Computed values

Calculations on K2CaCr2O8·2H2O (P-1) with r²SCAN yield an electron DOS effective mass of 5.8 m₀, a conduction band effective density of states Nc at 300 K of 3.5e+20 cm⁻³, a spacing of the two lowest CBs of 0.02 eV, a hole effective mass mh* of 9.8 m₀, a mdh* of 15 m₀ and an effective density of states in the valence band at 300 K of 1.4e+21 cm⁻³. With HSE, we obtain for Ra3MgTaNbO9 (P3m1) a calculated min. direct gap of 4.64 eV, a calculated SOC-corrected band gap of 4.44 eV and a calculated direct gap Eg,dir with spin-orbit coupling included of 4.44 eV. With r2SCAN+rVV10, we obtain for K2NaUTe4 (P2/m) an electric field gradient Vzz at Na of 0.153 ×10²¹ V/m², an asymmetry parameter of the electric field gradient at Na of 0.68, a magnitude of CQ(Na) of 0.385 MHz and a highest NQR transition frequency for Na of 0.206 MHz. With r²SCAN, we obtain for NbCr (Pm-3m) a Nb magnetic moment of -0.39 μB and a Cr magnetic moment of 1.23 μB. With r²SCAN, we obtain for Ag3ZnGa6 (P-3m1) an absorption cross section per unit volume of a small sphere in water from 400 to 700 nm of 5.2 μm²/μm³ and an absorption cross section per unit volume of a small sphere in water from 700 to 1350 nm of 1.9 μm²/μm³. When Cu2ZnSnS4 (kesterite, I-4) is measured, the density is 4.547 g/cm³ (powder, X-ray density, X-ray diffraction). When Cu2ZnSnS4 (ordered kesterite, I-4) is measured, the bulk modulus is 74 GPa (300 K, high-pressure powder XRD). With r²SCAN, we obtain for Cu2ZnSnS4 (P-42c) a modulus of elasticity in shear of 32.0 GPa, an E-modulus of 84.4 GPa, a Poisson's ratio ν of 0.32, a mass density of 4.60 g/cm^3, a bulk modulus of 77.2 GPa and a universal anisotropy of 0.92. Experimentally, Fe3Co (phase not stated) has a saturation moment per atom of 2.5 μB (approximate peak value of Fe-Co alloys near this composition). Calculations on Fe3Co (P2/m) with r²SCAN yield a net magnetic moment μ of 2.45 μ_B/atom. With r²SCAN, we obtain for MgIrIn4 (Pmma) a CIE L* of 83, a color coordinate a* of 0.00, a CIELAB b* of 0.00 and a chroma (C*ab) of 1.